First-principles data

[SOGGA] tetragonal Co-Zn compound Co3Zn in P4/mmm, No. 123: D(E) averaged from about 0.2 eV below to about 0.2 eV above EF = 1.153 states/eV per atom, average vF = 2.568 10⁵ m/s, near-EF spin polarization = -67.73 %, Hill shear modulus = 88.46 GPa, Young's modulus E in the Hill approximation = 231.2 GPa, C11 = 326.7 GPa
[TM] tetragonal At2Cl2Cs2Sn in I4/mmm, No. 139 (remark: doubtful: it includes the strain energy of another functional's geometry): ΔHf = -1.46 eV per atom
[HISS+SOC] monoclinic SrAgBiSe3 (strontium silver bismuth selenide) in P21/m, No. 11, (010) face, film thickness 4.2 Å: IP = 5.88 eV
[DFT (PBEsol)] CuAu-type IrNb, substitutional Y on the Ir site (Y_Ir), on 1 of 16 sublattice sites (remark: doubtful): substitution energy E_sub = 2.47 eV
[r2SCAN meta-GGA] hexagonal LiBaAs (lithium barium arsenide) in P-6m2, No. 187, substitutional Y on the Ba site (Y_Ba), on 1 of 8 sublattice sites: total spin magnetic moment of the cell = 1 Bohr magnetons, largest local spin magnetic moment μ_spin = 0.082 Bohr magnetons
[HSE06 hybrid DFT] NiFe in I41/amd, (110) surface, 9.9 Å film: theoretical energy gap = 0.00 eV
[r2SCAN+SOC] Hf4Ti2CN5 in P3m1, neutral Hf vacancy (site 4 of 4), 48-atom cell: D(E) averaged from about 0.4 eV below to about 0.4 eV above EF = 0.286 states/eV per atom
[MS-B86bl] rhombohedral Ca-Rh-Zn compound Ca2RhZn3 in R-3m, No. 166: D(E) averaged from about 0.4 eV below to about 0.4 eV above EF = 0.573 states/eV per atom
[r2SCAN+SOC] orthorhombic Ba-Cu-Ga compound Ba2CuGa7 in C222, No. 21, substitutional Al on the Ga site (Al_Ga) (site 1 of 5), on 1 of 21 sublattice sites (remark: doubtful): D(E) averaged from about 0.4 eV below to about 0.4 eV above EF = 0.332 states/eV per atom
[r2SCAN+SOC] Ag2V3S6Te in P-62m: D(E) averaged from about 0.4 eV below to about 0.4 eV above EF = 0.436 states/eV per atom
[HSE06 hybrid DFT] monoclinic La-Y-In compound La5YIn6 in C2/m, No. 12, neutral La vacancy defect (v_La) (site 1 of 3), supercell of 24 atoms: D(E) averaged from about 0.4 eV below to about 0.4 eV above EF = 0.589 states/eV per atom
[HLE17] triclinic Au2Bi2Ge in P-1, No. 2: theoretical energy gap = 0.00 eV
[r2SCAN+SOC] NiAs-type AlAs in P63/mmc, Zr substituting for Al, 1 in 18 (remark: doubtful: it includes the strain energy of another functional's geometry): substitution energy E_sub = -1.60 eV
[BLYP] monoclinic Cu2GeSe3 in Cm, No. 8, substitutional Co on the Ge site (Co_Ge), on 1 of 5 sublattice sites: D(E) averaged from about 0.4 eV below to about 0.4 eV above EF = 0.304 states/eV per atom, near-EF spin polarization = 6.88 %, total spin magnetic moment of the cell = 1.939 Bohr magnetons, largest local spin magnetic moment μ_spin = 1.666 Bohr magnetons
[rVV10] rhombohedral CSb2Ta2 in R-3m, No. 166: ΔHf = -0.24 eV per atom
[HSE06 hybrid DFT] orthorhombic BaMgF4 (barium magnesium fluoride) in Cmcm, No. 63, substitutional Au on the Mg site (Au_Mg), on 1 of 4 sublattice sites: theoretical widest gap in the density of states around EF = 3.135 eV, theoretical gap between the highest occupied and lowest unoccupied levels = 3.135 eV, total spin magnetic moment of the cell = 1 Bohr magnetons, largest local spin magnetic moment μ_spin = 0.655 Bohr magnetons; vs experiment: undoped BaMgF4 (Cmc21): optical gap = 9.5 eV (absorption onset from transmission and excitation spectra)